DFT results

With OFR2, we obtain for hexagonal InNi3 (FM spin arrangement) a calculated VBM–CBM gap of 0.00 eV. Experiment gives InNi3 (P63/mmc) a band gap of 0 eV (a metal, no gap).